Computed values

Task: estimate the HSE06 result for the (110) surface plane of cubic Cu₂PdPt (Fm3̄m) (8.4 Å film).
Answer: vacuum work function 5.24 eV

Task: estimate the PET-OMat-S (machine-learned potential) result for the (11-20) surface of TiPt2Al4 (R-3m) (10.7 Å film).
Answer: surface energy σ 1.44 J/m2

Task: estimate the BEEF-vdW result for the (010) surface of GeO2 (Pna21) (7.2 Å film).
Answer: theoretical electronic band gap 2.40 eV
Measurements on bulk GeO2 (rutile, P42/mnm) find a band gap of 4.68 eV (10 K, optical absorption).

Task: estimate the PBEsol result for the (100) surface of CdHg4SeTe4 (Imm2) (9.1 Å film).
Answer: ionization energy 5.00 eV